Computed values

Ag2CdSnTe4 (#82) by HSE → calculated band gap 0.77 eV
Na4SnO3 (Cc) by r²SCAN → shear modulus 24 GPa, Young's modulus 60 GPa
SmHfF7 (#4) by r2SCAN+rVV10 → bulk modulus 32 GPa
Pr2Mn3CoGe4 (#115) by PBEsol+DMFT at 600 K with a fixed double counting (remark: 4f levels left out) → magnetic ions' share of the states at the poorer edge of the gap by DMFT, taken as 0 if there is no gap or a wide band sets it 0.00 %
SrAg2GeS4 (#40) by derived from our DFT code (r2SCAN) and from the RPA on the volume (on r2SCAN's orbitals) → shrinkage by the RPA 2.0 %
Ca3(AsO4)2 (#166) by r2SCAN+rVV10 → bulk modulus 112 GPa
Ag2CdSiTe3Se (Cm) by HSE → calculated least direct gap 1.14 eV
B1 LiF by r²SCAN → bulk modulus 78 GPa [experiment: bulk modulus = 65 GPa (isothermal, static compression)]
Co3InC (#221) by r²SCAN → bulk modulus 207 GPa
HfTi3 (#191) by derived from ABINIT (r2SCAN) and from the RPA on formation and cohesion (on r2SCAN's orbitals) → disagreement between the RPA's formation energy and the functional's 0.045 eV per atom
ScAsS4 (P-1) by r2SCAN+rVV10 → shear modulus 15 GPa, Young's modulus 37 GPa
chalcopyrite NaPN2 by r²SCAN → magnetic moment 0.00 μB/atom
Fe-langasite Sr3Fe3TaSi2O14 by r2SCAN+U → formation energy -2.83 eV/atom
SrTe2 (#140) by r2SCAN+U+rVV10 → calculated band gap 0.53 eV
SbF3 (#40) by evGW0 → calculated band gap 7.83 eV [experiment: optical gap = 4.3 eV (UV-vis-NIR absorption edge)]
Cu2CdSiSeS3 (#8) by r²SCAN → electronic permittivity by r2SCAN 7.16
TiSn2O4 (#135) by HSE → calculated least direct gap 1.95 eV, calculated band gap with spin-orbit coupling 1.91 eV [experiment: band gap = 1.5 eV (powder, surface photovoltage spectroscopy)]
Zr3SnO8 (P-43m) by evGW0 → calculated band gap 6.31 eV
4H-SrMnO3 (#194) by PBEsol+DMFT at 600 K → magnetic ions' share of the states at the poorer edge of that gap 63 %
Ag3Au5 (#65), (001) slab by r²SCAN → surface energy 1.04 J/m2
CoNbTe2 (P21/c), (100) surface by r2SCAN+rVV10 → surface energy 0.20 J/m2
SrZrGeO5 (#15) by r2SCAN+rVV10 → magnetic moment 0.00 μB/atom
KNa4Cl5 (#166) by r2SCAN+rVV10 → formation energy -2.16 eV/atom
Pd5PbAs (#123) by GGA-PBEsol → magnetic moment 0.00 μB/atom